First-principles data

K3NiV2O8 (space group #164)
functional: PBE+U
largest spin moment on one atom: 1.810 μB

Li4NH (space group I41/a), -2% biaxial strain in the (100) plane
functional: PBEsol
hole mass (harmonic mean over directions): 2.218 m_e
energy relative to the unstrained cell: 1.042 meV/atom
mean in-plane stress, positive in tension: -1.356 GPa

HfTa2N3 (space group #164)
functional: PET-MAD-S 1.6 (machine-learned potential)
lowest optical phonon at the zone centre (negative if imaginary): 91.82 cm⁻¹

cinnabar HgTe (space group #152)
functional: PET-MAD-S 1.6 (machine-learned potential)
volume: 33.3 Å³ per atom
expt.: HgTe (F-43m): volume 33.85 Å³/atom (diffraction)

Sn3ZnO4 (space group #38)
functional: PBE+D3(BJ)
theoretical smallest direct gap: 1.929 eV

PtNiSi2 (space group #99)
functional: PET-OMat-S (machine-learned potential)
volume: 13.3 Å³ per atom

AlB2-type TiB2, under +3.38% shear between [0001] and [1-100]
functional: PBEsol
density of states within about 0.2 eV of the Fermi level: 0.124 states/eV per atom
energy relative to the unstrained cell: 8.230 meV/atom
shear stress: 9.325 GPa

Zn2AsI (space group R-3m)
functional: PET-MAD-S 1.6 (machine-learned potential)
lowest optical phonon at the zone centre (negative if imaginary): -49.40 cm⁻¹

EuPb3 (space group #123), under +3.6% shear between [110] and [001]
functional: PBEsol
density of states within about 0.4 eV of the Fermi level: 1.067 states/eV per atom
largest spin moment on one atom: 6.564 μB
energy relative to the unstrained cell: 3.257 meV/atom
shear stress: 1.034 GPa

Fe3Co2Cu7 (space group #115), at 8 GPa
functional: EAM (force field)
volume: 11.1 Å³ per atom

Ti3InN4 (space group #221)
functional: LDA
density of states within about 0.2 eV of the Fermi level: 0.470 states/eV per atom

delta-Pd2Al3 (space group P-3m1)
functional: AM05
density of states within about 0.2 eV of the Fermi level: 0.232 states/eV per atom